Calculated properties

## Sr2CuGeSi2 (Pmm2)
r2SCAN+rVV10 results
average volume per atom: 22.7 Å^3/atom

## Y2ZrPd3Al3 (Amm2)
r²SCAN results
bulk modulus B: 112 GPa

## dolomite-type MgSn(BO3)2
HSE06 results
computed Eg^dir: 6.00 eV
bandgap calculated with spin–orbit coupling (SOC): 5.90 eV
density ρ: 4.51 g/cm³
energy relative to the most stable decomposition products: -6 meV/atom

## scheelite-type EuMoO4
r2SCANh results
computed band gap Eg: 0.68 eV

## ZnAs2 (P21/c)
HSE06 results
computed Eg^dir: 0.94 eV
experiment: band gap = 1.05 eV (monoclinic, exciton optical spectroscopy)

## Mg2SiO4 (P-3m1), (11-21) facet
r²SCAN results
remark: perhaps lowered by a distortion
surface energy γ: 1.70 J/m^2

## LuZnPO (R-3m)
AMSET without the carriers' screening of phonons (r2SCAN's bands fitted to HSE06's, with spin-orbit coupling) results
AMSET-calculated hole mobility μh at 900 K: 10 cm² V⁻¹ s⁻¹
AMSET power factor S²σ at optimal hole doping at 900 K: 12.6 μW/(cm K²)
p-type Seebeck coefficient S (10¹⁹ cm⁻³, 900 K, AMSET): 443 uV/K
peak p-type ZT at 900 K with an assumed lattice thermal conductivity: 0.71
hole mobility μh at 900 K along the second-highest-mobility axis (AMSET): 15 cm² V⁻¹ s⁻¹
polar optical phonon scattering rate of holes in the pure crystal at 900 K: 283.4 per ps

## Rh2Sn3S3 (R-3)
AMSET without the carriers' screening of phonons (r2SCAN's bands fitted to HSE06's, with spin-orbit coupling) results
AMSET-calculated hole mobility μh at 600 K: 130 cm² V⁻¹ s⁻¹
AMSET power factor S²σ at optimal hole doping at 600 K: 9.7 μW/(cm K²)
p-type Seebeck coefficient S (10¹⁹ cm⁻³, 600 K, AMSET): 221 uV/K
peak p-type ZT at 600 K with an assumed lattice thermal conductivity: 0.42
hole mobility μh at 600 K along the second-highest-mobility axis (AMSET): 126 cm² V⁻¹ s⁻¹
polar optical phonon scattering rate of holes in the pure crystal at 600 K: 45.8 per ps

## Ag2CdGeS4 (Pna21), (011) surface
r²SCAN results
surface energy γ: 0.40 J/m^2

## AgGaSnSe4 (I-4)
r2SCAN+rVV10 results
modulus of rigidity: 16 GPa
Young's modulus E: 41 GPa

## Cd3BeS4 (Pmn21), temperature: 900, bands: hse06, carriers: holes, doping: 19
AMSET without the carriers' screening of phonons (r2SCAN's bands fitted to HSE06's, with spin-orbit coupling) results
AMSET-calculated hole mobility μh at 900 K: 3 cm² V⁻¹ s⁻¹
hole mobility μh at 900 K along the second-highest-mobility axis (AMSET): 3 cm² V⁻¹ s⁻¹
relative contribution of polar optical phonons to hole scattering in the pure crystal at 900 K: 95 %
polar optical phonon scattering rate of holes in the pure crystal at 900 K: 415.7 per ps
μp from AMSET at 900 K and 10¹⁹ holes/cm³: 3 cm² V⁻¹ s⁻¹
AMSET electrical conductivity at 900 K for a hole concentration of 10¹⁹ cm⁻³: 5 S/cm

## MgCrP2O7 (C2)
HSE06 results
computed Eg^dir: 4.23 eV
density ρ: 3.41 g/cm³
energy relative to the most stable decomposition products: 15 meV/atom

## Ba3MgTaNbO9 (P3m1)
r²SCAN results
average volume per atom: 13.7 Å^3/atom

## TaVW (Imma)
r2SCAN+rVV10 results
formation energy per atom: -0.14 eV atom⁻¹

## CuMg2AlSe4 (Pmn21)
r²SCAN results
formation energy per atom: -1.10 eV atom⁻¹

## ZnCrP2O7 (P-1)
r2SCAN+U results
computed Eg^dir: 2.46 eV